Calculated properties

DFT (PBEsol) run on Mn4Co4CN (space group P4/mmm), at 1.5 GPa finished: lattice parameter a = 3.677 angstrom, lattice constant c = 7.523 angstrom, D_calc = 7.863 g cm⁻³, average nearest-neighbor distance ⟨d_NN⟩ = 1.995 angstrom, d_min(Co–first shell) = 1.838 angstrom, distance from Co to its farthest first-shell neighbor = 2.647 angstrom
DFT (PBE) run on WC-type MoP, (0001) in-plane biaxial strain of +2.4% finished: lattice parameter a = 3.317 angstrom, lattice constant c = 3.148 angstrom, D_calc = 7.024 g cm⁻³, average nearest-neighbor distance ⟨d_NN⟩ = 2.479 angstrom, d_min(P–first shell) = 2.479 angstrom, distance from P to its farthest first-shell neighbor = 2.479 angstrom [experimental value: unstrained MoP (hexagonal, P-6m2): a = 3.222, c = 3.191 Å, density = 7.34 g/cm³ (298 K)]
AM05 run on Ti2PtNiSi2 (space group P21/m) (remark: doubtful: the average over energy may be far from the value at the Fermi level itself, and can even change the other way) finished: electronic density of states near the Fermi level (within about 0.4 eV) = 0.508 states/eV per atom
DFT (PBEsol) run on LiRuGa2 (space group Fm-3m) finished: volume per atom = 13.4 Å3/atom [experimental value: volume = 14.03 Å³/atom (diffraction)]
PET-OMat-S (machine-learned potential) run on ordered Ga0.5Al0.5Sb0.75As0.25 (space group Fmm2) finished: volume per atom = 28.4 Å3/atom
SevenNet-l3i5 (machine-learned potential) run on Cs4RuPtF12 (space group P-3m1) finished: lowest zone-center optical phonon frequency (negative if imaginary) = 28.13 1/cm
DFT (PBEsol) run on Re5FeSn2 (space group Amm2), under 15 GPa finished: volume per atom = 14.7 Å3/atom
PET-OMat-S (machine-learned potential) run on HfTi2VO8 (space group Cmm2) finished: volume per atom = 11.1 Å3/atom
DFT (PBE) run on Ti2ZrMoSi4 (space group Pm), +2.4% [100] uniaxial strain finished: volume per atom = 15.6 Å3/atom
SCAN run on RuPt2Ni (space group P4/mmm), -2.4% [110] uniaxial strain (remark: doubtful) finished: Fermi velocity averaged over the Fermi surface = 3.084 10⁵ m/s
MACE-MPA-0 (machine-learned potential) run on Lu2PBi (space group R-3m) finished: ΔH_f = -1.14 eV per atom
PW91 run on Li2Se (space group Fm-3m) finished: VRH Poisson's ratio = 0.172, longitudinal sound velocity v_l (polycrystalline) = 4.657 km/s, polycrystalline transverse sound velocity = 2.931 km/s, Debye temperature from elastic constants = 363.5 K